Computed values

Formula  Space group  System  Functional  Remark  Result  experiment
PbGe3  P3m1  -  PET-MAD-S 1.6 (machine-learned potential)  -  bulk elastic modulus 51 GPa  -
Cd2AsI  R-3m  -  MACE-MPA-0 (machine-learned potential)  -  elastic modulus C44 4.43 GPa; isotropic Poisson ratio (VRH) 0.424; polycrystalline P-wave velocity 2.702 km s⁻¹; isotropic aggregate VS 0.981 km s⁻¹; Debye temperature ΘD from the average sound velocity 109.2 K  -
smithsonite (ZnCO3)  -  uniaxial strain ∥ [0001]: -3.6%  PBEsol  -  static dielectric constant 10.0  unstrained ZnCO3 (smithsonite, R-3c): static permittivity = 9.5
MoAg  Cmmm  -  PBE  -  formation energy 0.51 eV/atom  -
matlockite-type BaFCl  -  using the BaFBr cell parameters  optB88-vdW  -  calculated band gap Eg 5.71 eV  -
Nb2AlC MAX phase  P6_3/mmc  using the Nb2GaC cell parameters  PBEsol  -  elastic modulus C33 319.9 GPa; elastic modulus C44 163.2 GPa  -
PtNiGeSi  Pm  -  PET-OMat-S (machine-learned potential)  without LO-TO splitting  highest Γ-point phonon frequency 402 cm^-1  -
ordered W0.5Mo0.5  Cmmm  uniaxial strain ∥ [001]: +0.5%  EAM (force field)  -  lowest ω_opt(Γ) (< 0 if imaginary) 147.9 cm^-1  -
Ca3Ir2CrO9  Cmcm  -  PBE+U  -  net magnetization 0.18 μB per atom  -
CuNiSn  I4/mmm  using the CuAuSn cell parameters  WC+SOC  -  density of electronic states g(E) within roughly 0.2 eV on either side of the Fermi level 0.743 states/eV per atom  -
ordered Ge0.5Si0.5N  R3m  +1% isotropic strain within the (0001) plane  PBE+D3(BJ)  -  ε⊥ (normal to the (0001) plane) -0.046 %  -
Ti3VO8  P-4m2  +3% uniaxial strain along [001]  MACE-MPA-0 (machine-learned potential)  -  elastic strain energy 3.006 meV atom⁻¹; applied uniaxial stress (σ > 0 for tension) 2.643 GPa  -
ordered Ta0.5Nb0.5N  P-6m2  -3.6% isotropic strain within the (0001) plane  PBEsol  -  atomic volume 10.0 A^3/atom  -
HfGe2TiO8  Pmm2  +1% uniaxial strain along [010]  PET-OMat-S+D3(BJ) (machine-learned potential)  -  elastic strain energy 0.572 meV atom⁻¹; applied uniaxial stress (σ > 0 for tension) 1.662 GPa  -
LaAs  P6_3/mmc  starting from the NiAs-type structure  MACE-MPA-0 (machine-learned potential)  -  atomic volume 30.0 A^3/atom  LaAs (Fm-3m): volume = 29.09 Å³/atom (diffraction)
AlB7N6P2  Cm  -  PBE+D3(BJ)  -  atomic volume 10.8 A^3/atom  -
Co2Pd  P-3m1  -0.75% isotropic strain within the (0001) plane  PBE  -  density of electronic states g(E) within roughly 0.2 eV on either side of the Fermi level 0.768 states/eV per atom; Fermi-surface average of vF 4.165 10⁵ m/s; spin polarization P close to the Fermi level -57.30 %; maximum spin magnetic moment on a single atom 1.754 μB  -
Pb2SnTiO6  Fm-3m  at 6 GPa  r2SCAN  -  atomic volume 12.5 A^3/atom  -
Cs2YAsSe  P-6m2  ε = +2.4% along [11-20], all other strain components zero  SCAN  doubtful: so small a gap may close between the k-points  calculated band gap Eg 0.07 eV  -
Ge2OF2  C2/m  -1.5% biaxial strain in (001), no Poisson relaxation  r2SCAN+rVV10  doubtful: two programs disagree under rev-vdW-DF2  mean NN distance 1.913 Å; maximum first-shell Ge–neighbour separation r_max 1.932 Å  -
AlB3N2As2  Pmm2  -  rVV10  -  formation energy 0.08 eV/atom  -
NbMnCoAl  F-43m  -1% isotropic strain within the (001) plane  MACE-MPA-0 (machine-learned potential)  -  lowest ω_opt(Γ) (< 0 if imaginary) 213.8 cm^-1  -
Ta2Ag  P-3m1  -  BLYP  -  atomic volume 18.9 A^3/atom  -
simple cubic Sb  -  4 GPa  LDA  -  atomic volume 26.8 A^3/atom  Sb (Pm-3m) at ambient pressure: volume = 31.55 Å³/atom (diffraction)